Simulation summary

Cs2SiF6 (Fm-3m) by PBEsol -> lowest zone-center optical phonon frequency (negative if imaginary) 63.14 1/cm, mean electronic dielectric constant ε∞ 2.059, long-wavelength refractive index n∞ averaged over polarisation directions 1.435, refractive index difference ne − no 0.000; vs measured: refractive index = 1.38 (at 589.3 nm)
Ca₅In₄Sn (P4/mmm) by MACE-MPA-0 (machine-learned potential) -> E_f -0.51 eV atom⁻¹
TaWO₅ (C2/c) by r²SCAN (remark: doubtful: it includes the strain energy of another functional's geometry) -> E_f -2.50 eV atom⁻¹
ZrTiSe2S2 (P2/m), +1.5% biaxial strain in the (100) plane, other dimensions held by HSE06+D3 -> theoretical smallest valence-to-conduction band gap at the same k-point 1.079 eV, elastic strain energy 4.219 meV atom⁻¹, avg. in-plane stress (+ = tension) 2.192 GPa
Li₂SrAsP (I4mm) by PET-MAD-S 1.6 (machine-learned potential) -> bulk modulus K 46 GPa
HfTa₄C₃N (Cm), ε_[100] = +1%, uniaxial by PBEsol -> reflectance (589 nm) 58.71 %, refractive index at a wavelength of 589 nm 3.255, refractive index at a wavelength of 193 nm 2.219
PbO₂ (Pnma), +1.5% biaxial strain in (010), no Poisson relaxation by HSE06 (remark: doubtful) -> theoretical smallest valence-to-conduction band gap at the same k-point 0.589 eV
Ti₅Pt₄Al (P4/mmm) by r2SCAN-L -> theoretical energy band gap 0.00 eV
Mn₂MoN (P6̄m2) by PBEsol -> DOS within ~0.2 eV of EF 0.925 states/eV per atom, mean Fermi speed 2.327 10⁵ m/s, spin polarization around the Fermi energy -5.39 %, maximum local spin moment 0.280 Bohr magnetons
RbLiHgTe₂ (I4̄m2) by PBEsol (remark: doubtful) -> mean electronic dielectric constant ε∞ 8.031, long-wavelength refractive index n∞ averaged over polarisation directions 2.834
PuMg2 (Fd-3m) by PET-OMat-S (machine-learned potential) -> V/N 25.4 Å³/atom
ordered MnSe₀.₅Te₀.₅ (Pmmn), at the lattice parameters of Cd₂SeTe by r²SCAN -> magnetization M 2.50 μ_B/atom
Ti₃Cr₂C₂N₃ (R3m) by r²SCAN -> DOS within ~0.2 eV of EF 0.347 states/eV per atom, spin polarization around the Fermi energy 23.48 %, maximum local spin moment 2.663 Bohr magnetons
CO₂ (P4₂/mnm) by HSE06+D3 (remark: doubtful) -> orientationally averaged effective hole mass (harmonic average) 3.521 m₀
C₄S₆ (P2₁/c) by DD-RSH-CAM -> theoretical smallest valence-to-conduction band gap at the same k-point 3.326 eV
CaZrSiGeO₇ (P1) by DD-PBE0 -> theoretical smallest valence-to-conduction band gap at the same k-point 7.596 eV
Sr₂HfIrO₆ (C2/m) by r2SCAN+D3(BJ) -> V/N 12.8 Å³/atom
Ti₄PtCu₃ (Pmm2) by PBEsol -> DOS within ~0.2 eV of EF 0.598 states/eV per atom
C30H16N9 (P-1) by r²SCAN -> magnetization M 0.02 μ_B/atom
Ag₃TlGa₂S₆ (I4̄) by PBEsol -> orientationally averaged effective hole mass (harmonic average) 0.187 m₀, polycrystalline shear modulus in the Voigt-Reuss-Hill approximation 18.97 GPa, polycrystalline Young's modulus (Hill) 51.96 GPa, elastic stiffness constant C11 83.19 GPa, elastic stiffness constant C12 59.68 GPa
Au₂In₃Sn₂ (I4mm) by r²SCAN -> DOS within ~0.2 eV of EF 0.413 states/eV per atom
Y₂AuCu (Pmc2₁) by r²SCAN -> DOS within ~0.2 eV of EF 0.744 states/eV per atom
BaSrYVO6 (I-4), on the lattice of BaSrYTaO6 by HSE06+BSE -> electron–hole binding energy of the lowest direct excitonic state 0.893 eV
BaV₃O₈ (C2/m) by r²SCAN -> magnetization M 0.08 μ_B/atom
PdSnF6 (R-3m) by r²SCAN -> V/N 13.0 Å³/atom
ordered ZrCuSi₀.₇₅Ge₀.₂₅ (Pm), at the lattice parameters of Zr₄Ir₄Si₃Ge by PBEsol -> theoretical energy band gap 0.00 eV
CTe₂ (Pnma) by r2SCAN+D3(BJ) -> volumetric mass density 4.254 g/cm³, mean nearest-neighbour distance 1.906 Å, b-axis lattice constant 7.164 Å, unit-cell edge length c 6.371 Å, first-shell ⟨d⟩ at the Te site 1.906 Å
LiIrSi2O6 (R3) by r²SCAN -> polycrystalline shear modulus in the Voigt-Reuss-Hill approximation 96.68 GPa, polycrystalline Young's modulus (Hill) 253.8 GPa, elastic stiffness constant C11 430.5 GPa, elastic stiffness constant C12 148.0 GPa, elastic stiffness constant C13 126.3 GPa
VCrP (P6̄2m) by r²SCAN -> theoretical energy band gap 0.00 eV
ordered Cs₂Cd₀.₅Zn₀.₅Sn (C2/m) by r²SCAN -> CBM effective mass 0.63 m₀
CuCo5Ge3 (P63/mcm) by PBEsol -> DOS within ~0.4 eV of EF 0.859 states/eV per atom, spin polarization around the Fermi energy -16.55 %, maximum local spin moment 0.606 Bohr magnetons
FeCoPt (P6₃/mmc), under 3 GPa pressure by r²SCAN -> V/N 12.8 Å³/atom